{"formula": "Li2CdPb", "sg": "Fm-3m, No. 225", "case": "Al incorporated on the Cd sublattice, sublattice concentration 1/8", "xc": "PBEsol", "remark": "doubtful: it includes the strain energy of another functional's geometry", "substitution energy [eV]": 0.36}
{"formula": "(101) fct iron platinum surface", "case": "4.4 Å thick layer", "xc": "PBEsol", "work function φ [eV]": 4.91}
{"formula": "(101) RuNiSi4 surface", "sg": "P4/mmm, No. 123", "case": "12.7 Å thick layer", "xc": "PW91", "work function φ [eV]": 5.02}
{"formula": "Se", "sg": "P3121", "case": "neutral Cu interstitial, 27-atom cell, from the pure elements", "xc": "PBE+D4", "remark": "doubtful: it includes the strain energy of another functional's geometry", "energy of formation [eV]": 1.44}
{"formula": "(010) Si2GeN4 surface", "sg": "P2_1/m, No. 11", "case": "6.0 Å thick layer", "xc": "PBE", "mean nearest-neighbour distance [Å]": 1.706, "geometric slab thickness excluding atomic radii [Å]": 4.995, "min. internuclear distance [Å]": 1.623}
{"formula": "potassium fluoride", "case": "(110) surface slab, thickness ~11 Å, Na replacing the outermost K atoms", "xc": "HSE06", "electron affinity [eV]": 1.32}
{"formula": "RuFe2Ni3", "sg": "P4/mmm, No. 123", "xc": "PBE", "magnetic moment [μ_B/atom]": 1.19}
{"formula": "(010) titanium dioxide-II surface", "sg": "Pbcn, No. 60", "case": "11.0 Å thick layer", "xc": "HSE06", "IP [eV]": 8.13, "observed": "TiO2 (phase not stated): ionisation energy = 7.3 eV"}
{"formula": "beta-bismuth monoiodide", "case": "neutral I vacancy (site 1 of 2), supercell of 24 atoms", "xc": "PBE+D3(BJ)", "computed maximum gap around the Fermi energy [eV]": 0.571, "computed gap between the highest occupied and lowest unoccupied levels [eV]": 0.000, "observed": "BiI (C2/m): band gap = 0.12 eV (at 316 K, by angle-resolved photoemission, on a single crystal)"}
{"formula": "TaNbV4N6", "sg": "Amm2, No. 38", "xc": "r2SCAN", "D_calc [g cm⁻³]": 8.376, "mean nearest-neighbour distance [Å]": 2.087, "length of lattice vector a [Å]": 5.324, "lattice constant b [Å]": 8.490, "unit-cell edge length c [Å]": 4.927, "average bond length from Nb to its 6 closest atoms [Å]": 2.136}
{"formula": "Mo4S3Te5", "sg": "Cm, No. 8", "xc": "r2SCAN+rVV10", "length of lattice vector a [Å]": 28.25, "lattice constant b [Å]": 3.397, "unit-cell edge length c [Å]": 5.870}
{"formula": "(010) Hf2CN surface", "sg": "Pmmn, No. 59", "case": "6.9 Å thick layer", "xc": "PBE", "work function φ [eV]": 2.84}
{"formula": "Mg6SiSn2", "sg": "Immm", "case": "(001) surface, 21.0 Å film", "xc": "PBEsol", "surface energy [J m-2]": 0.71}
{"formula": "Sc3Ga5BAl3N12", "sg": "P31m, No. 157", "xc": "MACE-MPA-0 (machine-learned potential)", "bulk modulus [GPa]": 156}
{"formula": "(010) LiBC5 surface", "sg": "Amm2, No. 38", "case": "7.6 Å thick layer", "xc": "PBE", "surface energy [J m-2]": 3.17}
{"formula": "sinoite (disilicon dinitride oxide)", "case": "(010) surface plane, 8.3 Å thick layer", "xc": "PBE", "computed minimum direct band gap [eV]": 3.046}
{"formula": "W2GeSi3", "sg": "Aem2, No. 39", "case": "Al incorporated on the Si sublattice (next to 5 Si and 5 W), with 16.7% aluminum", "xc": "LDA", "electronic DOS in a window of about ±0.4 eV centered on the Fermi energy [states/eV per atom]": 0.239}
{"formula": "Sn4S5Se3", "sg": "Pm", "case": "sheet, 2 layers", "xc": "HSE06@PBE", "remark": "doubtful", "electron affinity [eV]": 4.93}
{"formula": "(010) Os2P2NCl surface", "sg": "Pc, No. 7", "case": "16.8 Å thick layer", "xc": "PBE", "remark": "doubtful: it includes the strain energy of another functional's geometry", "surface energy [J m-2]": 0.11}
{"formula": "CdHgZr2S6", "sg": "R32, No. 155", "xc": "PET-MAD-S 1.6 (machine-learned potential)", "G_Hill [GPa]": 32.66, "VRH-averaged elastic modulus E [GPa]": 87.30, "highest Γ-point phonon frequency of the simulation cell [cm⁻¹]": 405.5, "νH": 0.336, "polycrystalline longitudinal sound velocity [km s⁻¹]": 5.115, "transverse sound velocity vt of the polycrystalline aggregate [km s⁻¹]": 2.540}
{"formula": "Sn4TeSSe2", "case": "isolated sheet", "xc": "HSE06@PBE", "electron affinity [eV]": 3.25}
{"formula": "Hf3TiO8", "sg": "I-42m, No. 121", "case": "neutral Hf vacancy (4-fold site), supercell size: 24 atoms, reference: pure elements", "xc": "SevenNet-0 (machine-learned potential)", "energy of formation [eV]": 15.75}
{"formula": "Li3LaPSb", "sg": "P3m1, No. 156", "xc": "PET-MAD-S 1.6 (machine-learned potential)", "cell volume per atom [Å^3/atom]": 20.4}
{"formula": "InGaAlN3", "sg": "Imm2", "xc": "PW91", "computed maximum gap around the Fermi energy [eV]": 1.225, "computed gap between the highest occupied and lowest unoccupied levels [eV]": 1.225}
{"formula": "ZrPtS2Se2", "sg": "Pm, No. 6", "case": "isolated sheet, layer number N = 1", "xc": "PBE+D3(BJ)", "computed minimum direct band gap [eV]": 0.888}
{"formula": "Li2AgSn", "sg": "F-43m", "case": "(110) surface, 4.7 Å film", "xc": "r2SCAN+rVV10", "electronic DOS in a window of about ±0.2 eV centered on the Fermi energy [states/eV per atom]": 0.389}
{"formula": "Sn2Si2S4TeSe3", "case": "isolated sheet", "xc": "PET-MAD-S 1.6 (machine-learned potential)", "formation enthalpy [eV/atom]": -0.34}
{"formula": "copper indium oxide", "sg": "R3m, No. 160", "xc": "PBE", "electronic DOS in a window of about ±0.2 eV centered on the Fermi energy [states/eV per atom]": 0.402, "mean Fermi velocity ⟨vF⟩ [10⁵ m/s]": 1.845}
{"formula": "(010) Nb2AsP surface", "sg": "Imm2, No. 44", "case": "15.3 Å thick layer", "xc": "r2SCAN+D3(BJ)-ATM", "electronic DOS in a window of about ±0.2 eV centered on the Fermi energy [states/eV per atom]": 0.392}
{"formula": "(11-20) LiYNCl surface", "sg": "R3m, No. 160", "case": "7.0 Å thick layer", "xc": "HSE06@PBE", "electron affinity [eV]": 1.50}
{"formula": "(110) ScAlN2 surface", "sg": "P4/mmm, No. 123", "case": "8.7 Å thick layer", "xc": "PBE", "electron affinity [eV]": 2.25}
{"formula": "cadmium hafnate", "sg": "R3c, No. 161", "xc": "PBEsol", "length of lattice vector a [Å]": 5.524, "unit-cell edge length c [Å]": 14.38}